{"formula": "ZrSi3C4", "sg": "Amm2", "xc": "DFT-PBEsol", "static k value": 16}
{"formula": "KTlPbI4", "sg": "Cm", "xc": "DFT-PBEsol", "static k value": 16}
{"formula": "GaS", "sg": "Pnnm", "case": "-1% uniaxial strain along [100]", "xc": "DFT-r2SCAN", "static k value": 10, "observed": "unstrained GaS (P63/mmc): static permittivity 8.63 (average over crystal directions)"}
{"formula": "Ca3SeC3", "sg": "P-6m2", "xc": "SG4", "static k value": 18}